{"formula": "NbTi2HfN4", "sg": "Pmm2, no. 25", "case": "at 1.5 GPa", "xc": "DFT (PBEsol)", "average DOS within approximately ±0.2 eV of the Fermi level [states/eV per atom]": 0.380}
{"formula": "ErNi2Si2", "sg": "I4/mmm", "case": "-1.5% biaxial strain in the (100) plane", "xc": "DFT (PBEsol)", "average DOS within approximately ±0.2 eV of the Fermi level [states/eV per atom]": 1.425, "spin polarization near the Fermi level [%]": -54.38, "maximum local spin moment [μB]": 2.590, "mean biaxial stress (tension positive) [GPa]": -4.052}
{"formula": "niobium disulphide", "sg": "R-3m, no. 166", "xc": "LDA (VWN)", "average DOS within approximately ±0.2 eV of the Fermi level [states/eV per atom]": 0.587, "average Fermi velocity [10⁵ m/s]": 4.402}
{"formula": "manganese(II) telluride", "sg": "P6_3/mmc, no. 194", "case": "-2% uniaxial strain along [11-20]", "observed": "MnTe (P63/mmc): ordered moment = 4.62 μB (for Mn, at 2 K, by neutron diffraction, on a single crystal)", "xc": "TPSS", "remark": "not the ground state", "average DOS within approximately ±0.2 eV of the Fermi level [states/eV per atom]": 0.844, "average Fermi velocity [10⁵ m/s]": 3.772, "spin polarization near the Fermi level [%]": -26.11, "maximum local spin moment [μB]": 3.654}
{"formula": "IrNi5MoW", "sg": "Amm2, no. 38", "case": "on the lattice of WMoRu5Ir", "xc": "SCAN", "average DOS within approximately ±0.2 eV of the Fermi level [states/eV per atom]": 0.954}
{"formula": "Al2Cu4AgNi", "sg": "R3m, no. 160", "case": "-0.8% uniaxial strain along [11-20]", "xc": "DFT (PBEsol)", "average DOS within approximately ±0.2 eV of the Fermi level [states/eV per atom]": 0.305, "ΔE vs. the undeformed cell [meV atom⁻¹]": 0.003, "uniaxial stress (tension positive) [GPa]": -0.046}
{"formula": "Sn2Ag3Ni3", "sg": "P-4m2, no. 115", "case": "-3% biaxial strain in the (110) plane", "xc": "PBE+SOC", "average DOS within approximately ±0.2 eV of the Fermi level [states/eV per atom]": 0.543}
{"formula": "Sc2CO", "sg": "R-3m", "case": "-0.8% biaxial strain in the (0001) plane", "xc": "DFT (PBEsol)", "average DOS within approximately ±0.2 eV of the Fermi level [states/eV per atom]": 0.101, "ΔE vs. the undeformed cell [meV atom⁻¹]": 2.108, "mean biaxial stress (tension positive) [GPa]": -3.324}